First-principles data

With r2SCAN, we obtain for LiLaHoAl (F-43m) an E_form of -0.22 eV atom⁻¹.

With r2SCAN, we obtain for Na2TaN2 (P-3m1) an E_form of -0.83 eV atom⁻¹.

Calculations on Cs4BrF2 (R-3m) with r2SCAN+rVV10 yield an E_form of -2.18 eV atom⁻¹.

Calculations on Ac2MgGeO6 (Fm-3m) with r2SCAN yield an E_form of -3.12 eV atom⁻¹.

With r2SCAN+rVV10, we obtain for Ga3Te4Cl (P21/m) an E_form of -0.55 eV atom⁻¹.

Calculations on LiSrPb (P-6m2) with r2SCAN yield an E_form of -0.58 eV atom⁻¹.

With r2SCAN+rVV10, we obtain for BaAu2Sb2 (P21/m) an E_form of -0.67 eV atom⁻¹.

With r2SCAN, we obtain for Ba2NiRhN2 (Pmmm) an E_form of -0.55 eV atom⁻¹.

With r2SCAN, we obtain for Ni2Al2Ge (P-3m1) an E_form of -0.47 eV atom⁻¹.

With r2SCAN+U, we obtain for La2FeVO6 (P21/c) an E_form of -3.05 eV atom⁻¹.

With r2SCAN, we obtain for Zr2Ge2SbTe (P4mm) an E_form of -0.75 eV atom⁻¹.

In experiments on Ni2MnGa (Fm-3m), the formation enthalpy is -0.3089 eV/atom (298 K, direct reaction calorimetry). With r2SCAN, we obtain for Ni2MnGa (Fm-3m) an E_form of -0.38 eV atom⁻¹.